Calculated properties

We ran TM on AsCd2CsKP (space group C2/m) (remark: doubtful: it includes the strain energy of another functional's geometry) and found that its enthalpy of formation is -0.3 eV per atom.

We ran DFT (LDA) on Cd3HgTe6Zn2 (space group P3m1) and found that its enthalpy of formation is -0.3 eV per atom.

When Bi2SSb2SeTe4 (space group Cm) (+1% uniaxial strain along [001]) is calculated with r2SCAN+D3(BJ), the frequency of the lowest Γ-point optical mode (negative values denote imaginary frequencies) is 35.34 cm-1.

When anticotunnite Li2O (-2.4% biaxial strain in the (001) plane) is calculated with DFT (r2SCAN), the total energy per atom referenced to zero strain is 5.629 meV per atom and the average in-plane normal stress (+ tensile, − compressive) is -5.184 GPa.

When Nb3Ni4V (space group I4mm) is calculated with PET-OMat-S (machine-learned potential), the volume is 14 Å3/atom.

When O2Te (space group Fdd2) is calculated with DFT (r2SCAN), the volume is 16 Å3/atom. Measurements on O2Te (P41212) find a volume of 14.70 Å³/atom (diffraction).

When CuTaTi (space group P4/nmm) is calculated with DFT-PBEsol, the electronic density of states near the Fermi level (within about 0.2 eV) is 0.921 states/eV per atom, the polycrystalline shear modulus in the Voigt-Reuss-Hill approximation is 66.26 GPa, the Hill-averaged Young's modulus is 174.9 GPa, the second-order elastic constant C11 is 215.3 GPa, the second-order elastic constant C12 is 135.2 GPa and the second-order elastic constant C13 is 127.8 GPa.

When L12 PdPt3 (on the lattice of Pt3Ag) is calculated with BEEF-vdW (remark: doubtful), the mean magnitude of the group velocity on the Fermi surface is 2.536 10⁵ m/s.

When AlPS4 (space group I-4) is calculated with M11, the calculated smallest direct gap is 8.609 eV.

When AsMn2 (space group P4/nmm) is calculated with PET-OMat-S (machine-learned potential), the volume is 14 Å3/atom. As measured, it has a volume of 14.86 Å³/atom (diffraction).

We ran DFT-PBEsol on NbTi5 (space group P-62m) and found that its volume is 17 Å3/atom.

We ran DFT (r2SCAN) on GaTi2Zn (space group P4/mmm) and found that its volume is 15 Å3/atom.